| Compound | Space group | System | Functional | Volume [Å3/atom] | experimental value |
|---|---|---|---|---|---|
| BeZnSe2 (beryllium zinc selenide) | No. 33 | under an applied pressure of 6 GPa | r2SCAN | 18.4 | - |
| Sc-Hf-Zr compound ScHf2Zr2 | No. 12 | - | r2SCAN | 23.0 | - |
| SrAuSb (strontium gold antimonide) | No. 187 | uniaxial [11-20] strain of -1.6% | r2SCAN | 28.2 | unstrained SrAuSb (P63/mmc): volume = 27.40 Å³/atom (diffraction) |
| Ag2Cu2BiSb (silver copper bismuth antimonide) | No. 115 | - | r2SCAN | 20.2 | - |
| Mg3Ir2RhSi3 (magnesium iridium rhodium silicide) | No. 189 | - | r2SCAN+SOC | 14.7 | - |
| Cr-Co-In-Ga compound Cr3Co6In2Ga | No. 71 | - | r2SCAN | 12.5 | - |
| Ta-Rh-Ni compound TaRhNi4 | No. 216 | ε_biax = +0.75% in the (001) plane | HSE06 | 11.9 | - |
| V-In compound V2In3 | No. 12 | - | PBEsol | 18.6 | - |
| BaMgAl3 | I-4m2 | -1% uniaxial strain along [100] | MS-PBEl | 25.2 | - |
| CaPdTe (calcium palladium telluride) | No. 216 | - | B1WC | 23.7 | - |
| Lu-Zr-Ag compound Lu2Zr2Ag | No. 139 | - | r2SCAN | 23.7 | - |
| Rh-In compound RhIn2 | No. 36 | uniaxial [001] strain of +1.5% | HSE06 | 22.0 | - |
| ZrIr5P (zirconium iridium phosphide) | No. 123 | - | WC | 14.9 | - |
| AlB2-type BaGa2 | - | - | r2SCAN+SOC | 28.9 | - |
| Rb2PtS2 | Immm | - | LDA | 24.4 | volume = 26.33 Å³/atom (diffraction) |
| MgYScIn | F-43m | - | PBEsol | 23.6 | - |